Simulation summary

compound  symmetry  system  method  remark  volume [Å³ per atom]  experiment
W$_{2}$Ru$_{3}$  R$\bar{3}$m, rhombohedral  -  RPBE  -  15.1  -
CuZn  R$\bar{3}$m, rhombohedral  -  PBEsol  -  12.4  CuZn (Pm-3m): volume = 12.77 Å³/atom (diffraction)
Ti3WIrCu5  Amm2  at 8 GPa  PBEsol  -  13.0  -
CuSiO$_{3}$  Pmn2$_{1}$, orthorhombic  under an applied pressure of 2 GPa  PBE  -  12.6  CuSiO3 (R-3) at ambient pressure: volume = 15.50 Å³/atom (diffraction)
W$_{2}$S$_{3}$Se  P3m1, trigonal  (0001)-plane biaxial strain: -1%  PBE+D3(BJ)  -  17.7  -
Zn$_{2}$SeTe  R3m, rhombohedral  (0001)-plane biaxial strain: +1%  LDA  -  25.3  -
LaAuCoGe2  I-4m2  -  PBEsol  -  18.5  -
L10 PdNi  P4/mmm  -  SevenNet-l3i5 (machine-learned potential)  -  13.4  -
cubic BaSnO$_{3}$  -  (110)-plane biaxial strain: -1.2%  PBE  -  14.3  unstrained BaSnO3 (Pm-3m): volume = 13.87 Å³/atom (diffraction)
NaCuO  I4/mmm, tetragonal  (001)-plane biaxial strain: -3.6%  RPBE  -  15.8  unstrained NaCuO (I4/mmm): volume = 15.27 Å³/atom (diffraction)
TlGaSeTe  R3m  -  r2SCAN+D3(BJ)  -  30.1  -
La$_{2}$MoFeGe$_{2}$  P$\bar{4}$m2, tetragonal  -  SevenNet-0 (machine-learned potential)  doubtful: it relaxed to a cell whose proportions differ from the given one's by over 8%  22.3  -
ScTaO$_{4}$  P$\bar{4}$m2, tetragonal  -  LDA  -  10.1  -
Mo$_{4}$S$_{4}$Se$_{3}$Te  Pm, monoclinic  -  GFN1-xTB (tight binding)  doubtful: it relaxed to a cell whose proportions differ from the given one's by over 8%  19.0  -
RhMn  P4/mmm, tetragonal  -  LDA  not the ground state  11.8  volume = 13.75 Å³/atom (diffraction)
Hf$_{2}$Si$_{2}$PI  P4mm, tetragonal  -  PBE  -  20.0  -